{"compound": "MoW₂Se₃Te₃", "space_group": "P3m1, #156", "system": "at 3 gigapascals", "method": "r2SCAN+rVV10", "volume change [%]": -5.937}
{"compound": "ordered Cs₀.₅K₀.₅GeSb", "space_group": "P3m1, #156", "method": "DFT (PBEsol)", "calculated Eg [eV]": 0.18}
{"compound": "ZrTaSTe₃", "space_group": "P3m1, #156", "method": "rVV10", "calculated Eg [eV]": 0.00}
{"compound": "Mn2AlB2 MAB phase", "space_group": "Cmmm", "system": "-1.2% biaxial strain in the (001) plane", "method": "DFT (r2SCAN)", "density of states N(E) averaged over approximately EF ± 0.2 eV [states/eV per atom]": 0.349, "spin polarization around the Fermi energy [%]": 69.33, "maximum site-projected spin moment [μ_B]": 0.520, "strain energy Es [meV per atom]": 4.805, "average in-plane normal stress (+ tensile, − compressive) [GPa]": -7.079, "measured": "unstrained Mn2AlB2 (Cmmm): ordered moment 0.71 μB (for Mn, 1.6 K, neutron powder diffraction)"}
{"compound": "BiSbAs₂", "space_group": "R3m, #160", "method": "DFT (LDA)", "density of states N(E) averaged over approximately EF ± 0.2 eV [states/eV per atom]": 0.189, "average band velocity magnitude at EF [10⁵ m/s]": 5.337}
{"compound": "ordered CrCo₂Sn₀.₇₅Si₀.₂₅", "space_group": "R-3m, #166", "method": "SevenNet-l3i5 (machine-learned potential)", "ΔHf [eV atom⁻¹]": -0.06}
{"compound": "HfS2", "space_group": "P63/mmc", "method": "r2SCAN+D3(BJ)", "energy per atom referenced to the Fd-3m structure [meV per atom]": 236.6}
{"compound": "ε-tetramanganese nitride", "method": "LDA+SOC", "net magnetic moment μ [μB/atom]": 2.05, "measured": "saturation moment per atom 0.2 μB (0 K)"}
{"compound": "Li₂RuO₃ (lithium ruthenate)", "space_group": "C2/c, #15", "system": "ordered C2 structure with 56% unlike-atom pairs", "method": "MACE-MPA-0 (machine-learned potential)", "V/N [Å³ per atom]": 9.2}
{"compound": "Mn₄Si₇", "space_group": "P-4c2, #116", "system": "-1.6% strain applied along the [001] axis", "method": "DFT (r2SCAN)", "hole eff. mass (directional harmonic avg.) [m_e]": 1.856, "strain energy Es [meV per atom]": 3.609, "applied uniaxial stress (σ > 0 for tension) [GPa]": -6.284}
{"compound": "NiCu6", "space_group": "R-3", "method": "EAM (force field)", "V/N [Å³ per atom]": 11.7}
{"compound": "PuPd₂Si₂", "space_group": "I4/mmm, #139", "system": "under biaxial strain of +1.6% in the (110) plane", "method": "hybrid DFT (HSE06)", "remark": "doubtful: the result may have an error that comes from the set-up or the analysis", "maximum site-projected spin moment [μ_B]": 4.814}
{"compound": "ordered Zr₀.₅Ti₀.₅NH", "space_group": "P4mm, #99", "method": "DFT (LDA)", "V/N [Å³ per atom]": 10.0}
{"compound": "Mg₄Zn₃Se₅Te₂", "space_group": "R3m, #160", "method": "SevenNet-l3i5 (machine-learned potential)", "ΔHf [eV atom⁻¹]": -0.76}
{"compound": "Ba₂Lu₂Se₅", "space_group": "Ima2, #46", "method": "SevenNet-0 (machine-learned potential)", "Voigt–Reuss–Hill shear modulus [GPa]": 14.20, "Young's modulus E in the Hill approximation [GPa]": 37.93, "Poisson's ratio (Hill)": 0.336, "aggregate compressional wave velocity VP [km s⁻¹]": 3.208, "transverse sound velocity vt of the polycrystalline aggregate [km s⁻¹]": 1.596, "Debye temperature from elastic wave velocities [K]": 165.0}
{"compound": "Ba₂UP₂O₁₀", "space_group": "C2/m, #12", "method": "hybrid DFT (HSE06)", "a-axis lattice constant [angstrom]": 12.62, "lattice parameter b [angstrom]": 5.503, "length of lattice vector c [angstrom]": 7.041, "ρ [g/cm³]": 5.115, "average nearest-neighbour interatomic distance [angstrom]": 1.731, "∠(a, c) of the conventional cell [degrees]": 102.8, "measured": "a = 12.602, b = 5.388, c = 6.953 Å (293 K, X-ray diffraction, on the paper's own axes)"}
{"compound": "ordered SrHf₀.₅Zr₀.₅F₆", "space_group": "C222, #21", "method": "PET-MAD-S 1.6 (machine-learned potential)", "ΔHf [eV atom⁻¹]": -4.20}
{"compound": "PdPtCoTe₆", "space_group": "P312, #149", "method": "hybrid DFT (HSE06)", "density of states N(E) averaged over approximately EF ± 0.2 eV [states/eV per atom]": 0.212}
{"compound": "Zr₅RuFe₄", "space_group": "P4/mmm, #123", "system": "in the Ti₅RuFe₄ lattice", "method": "PBEsol+DMFT", "calculated Eg [eV]": 0.00}
{"compound": "Ag₃NbSe₃Te", "space_group": "R3m, #160", "method": "SCAN", "remark": "doubtful: it includes the strain energy of another functional's geometry", "ΔHf [eV atom⁻¹]": -0.41}
{"compound": "MgLa₂HfO₆", "space_group": "R-3, #148", "method": "vdW-DF-cx", "remark": "doubtful: it includes the strain energy of another functional's geometry", "ΔHf [eV atom⁻¹]": -3.56}
{"compound": "ordered Mg₀.₅Hg₀.₅Te", "space_group": "Pmn2₁, #31", "method": "DFT (LDA)", "energy relative to the I-42d ordering [meV per atom]": -4.205}
{"compound": "Fe₅B₂Si", "space_group": "I4/mcm, #140", "system": "+2.4% strain applied along the [100] axis", "method": "DFT (r2SCAN)", "V/N [Å³ per atom]": 10.0}
{"compound": "LiSc₂Ni", "space_group": "P4/mmm, #123", "method": "DFT (r2SCAN)", "V/N [Å³ per atom]": 18.9}